Formula; Symmetry; System; Theory; Result; experiment
defect chalcopyrite CdGa2S4; I-4, #82; -; hybrid DFT (HSE06); "optical dielectric constant 5.13; refractive index 2.27; Δn 0.008; optical reflectivity at photon energies below Eg 0.150; electronic polarizability volume 22.1 Å³ per formula unit"; electronic permittivity 6.2 (along c, 300 K), refractive index 2.3 (in the basal plane)
CaCuGe2O6; P2_1/c, #14; T = 600 K; DFT (r2SCAN); "frequency below which phonons contribute 50% of κL in 100 nm grains 71 cm-1; frequency below which phonons contribute 90% of κL in 100 nm grains 212 cm-1"; -